Task: estimate the AM05 result for Pt3Ta2 (I4/mmm).
Answer: enthalpy of formation -0.59 eV atom⁻¹

Q: What does SOGGA give for SrBe2As2 (P-3m1)?
A: The bulk modulus B is 72 GPa.

Q: What does evGW@r2SCAN give for K2GeCl6 (I4/m) (+1.5% shear strain between [100] and [001])?
A: The calculated min. direct gap is 5.676 eV.

Task: estimate the r2SCAN result for Sn2GaPtBa (I4mm).
Answer: enthalpy of formation -0.75 eV atom⁻¹

Q: What does LAK give for Sn2BiSbSe5 (R3m)?
A: The near-Fermi-level density of states (DOS, window half-width ≈ 0.2 eV) is 0.074 states/eV per atom.

Q: What does r2SCAN+SOC give for Pt5ZnP (P4/mmm)?
A: The near-Fermi-level density of states (DOS, window half-width ≈ 0.2 eV) is 0.427 states/eV per atom.

Q: What does r2SCAN50 give for stannite-type ZnCu2GeS4?
A: The volume per atom is 18.7 Å^3/atom.

Q: What does PBEsol give for YZrSnC (P-3m1) (remark: doubtful)?
A: The room-temperature resistivity is 33.8 micro-ohm cm.

Task: estimate the PET-OMat-S (machine-learned potential) result for NiIr4 (R-3m).
Answer: C44 157.6 GPa, Poisson's ratio (Voigt–Reuss–Hill average) 0.252, longitudinal wave velocity of the polycrystalline aggregate 5.231 km/s, speed of sound (shear waves, polycrystal) 3.011 km/s and θD from the mean sound velocity 414.1 K

Q: What does LDA give for CdMg3S4 (P-4m2) (remark: without LO-TO splitting)?
A: The highest-frequency Γ mode without LO–TO splitting is 400 cm-1.

Q: What does r2SCAN give for LuZrZnCd (I4/mmm)?
A: The enthalpy of formation is -0.23 eV atom⁻¹.

Q: What does r2SCAN+SOC give for HgMgTe2 (Pmn2_1)?
A: The calculated min. direct gap is 0.797 eV.

Task: estimate the PBEsol result for BaMg5P4 (P-3m1) (remark: without LO-TO splitting).
Answer: highest-frequency Γ mode without LO–TO splitting 343 cm-1

Q: What does CHGNet 0.3.0 (machine-learned potential) give for Si3C (P-3m1) (+3% uniaxial strain along [11-20], other dimensions held) (remark: doubtful: it relaxed to a cell whose proportions differ from the given one's by over 8%)?
A: The E(ε) − E(0) is 5.654 meV atom⁻¹ and the σ (uniaxial, tension positive) is 4.426 GPa.

Q: What does HSE06 give for Zn3PdNi2 (P4/mmm)?
A: The enthalpy of formation is -0.39 eV atom⁻¹.

Q: What does MACE-MPA-0 (machine-learned potential) give for CoTa8Si3 (P422)?
A: The volume per atom is 16.0 Å^3/atom.

Q: What does QSGW give for Mg2SrTeO6 (R-3) (at 5 GPa)?
A: The calculated band-gap energy is 7.31 eV.

Task: estimate the HSE06+D3(BJ) result for CuI (C2/m) (remark: without LO-TO splitting).
Answer: highest-frequency Γ mode without LO–TO splitting 256 cm-1
In the lab, CuI (F-43m) shows a highest zone-centre phonon of 133 cm⁻¹ (single crystal, 80 K, Raman).

Task: estimate the LDA result for InTlCaBrCl3 (Cm) (remark: doubtful: it relaxed to a cell whose proportions differ from the given one's by over 8%).
Answer: directional harmonic mean hole mass ⟨1/mh*⟩⁻¹ 1.461 m0

Q: What does r2SCAN give for Pb2ZnZr (P4/mmm) (at 1.5 GPa)?
A: The volume per atom is 22.6 Å^3/atom.

Q: What does PBEsol give for RhRuZrMg (P4mm)?
A: The direction-averaged ρλ is 12.81 10⁻¹⁶ Ω m², the resistivity–mean free path product in the basal plane is 14.18 10⁻¹⁶ Ω m², the c-axis resistivity scaling figure of merit (ρ0λ) is 10.74 10⁻¹⁶ Ω m², the Poisson's ratio (Voigt–Reuss–Hill average) is 0.299, the longitudinal wave velocity of the polycrystalline aggregate is 5.468 km/s and the speed of sound (shear waves, polycrystal) is 2.930 km/s.

Q: What does r2SCAN give for Ga2B2As2PSb (P2)?
A: The minimum optical phonon frequency ω_min at the Γ point (imaginary modes negative) is 98.90 cm-1.

Task: estimate the SevenNet-0 (machine-learned potential) result for Heusler Co2FeGe (Fm-3m) (+2.4% uniaxial strain along [110], other dimensions held) (remark: without LO-TO splitting).
Answer: highest-frequency Γ mode without LO–TO splitting 223 cm-1

Q: What does PBEsol give for In4GaAs3Sb2 (R3m)?
A: The volume per atom is 29.5 Å^3/atom.